First-principles data

With rev-vdW-DF2, we obtain for Ni2P2As3F3 [Cm] a theoretical band-gap energy of 0.00 eV.
Calculations on Pt2Ge3 [Pnma] with PW91 yield a theoretical band-gap energy of 0.00 eV.
With DFT-PBEsol, we obtain for a (0 0 1) slab of rock salt BaO [Fm-3m] (13.7 Å film) a theoretical band-gap energy of 2.02 eV. Experimentally, bulk BaO (Fm-3m) has a band gap of 3.95 eV.
Calculations on CuAl4 [Immm] with RPBE+D3 yield a theoretical band-gap energy of 0.00 eV.
Calculations on a (1 0 0) slab of matlockite (PbFCl) [P4/nmm] (10.2 Å film) with HSE06@PBE yield a theoretical band-gap energy of 4.55 eV. Measurements on bulk PbFCl (P4/nmm) find an optical gap of 4.59 eV (single crystal, transmission edge).
With PW91, we obtain for 4H-Ag a theoretical band-gap energy of 0.00 eV. As measured, Ag (Fm-3m) has a band gap of 0 eV (a metal, no gap).
Calculations on a (11-20) slab of layered LiNbO2 (7.2 Å film) with HSE06@PBE yield a theoretical band-gap energy of 0.82 eV.
Calculations on Ge2N2O [Imm2] with PBEsol+D3 yield a theoretical band-gap energy of 2.70 eV.
Calculations on a (1 0 0) slab of ZrGeO4 [I-4m2] (3.9 Å film) with DFT-PBE yield a theoretical band-gap energy of 3.19 eV.
Calculations on Al2CS [R3m] with PBE+D2 yield a theoretical band-gap energy of 0.86 eV.
With HSE06@PBE, we obtain for a (11-20) slab of InAl2P2As [P3m1] (4.0 Å film) a theoretical band-gap energy of 2.74 eV.
With DFT-HSE06, we obtain for a (11-20) slab of wurtzite HgTe (6.9 Å film) a theoretical band-gap energy of 1.80 eV. In the lab, bulk HgTe (zincblende, F-43m) shows a band gap of 0.0 eV (298 K, zero-gap, direct).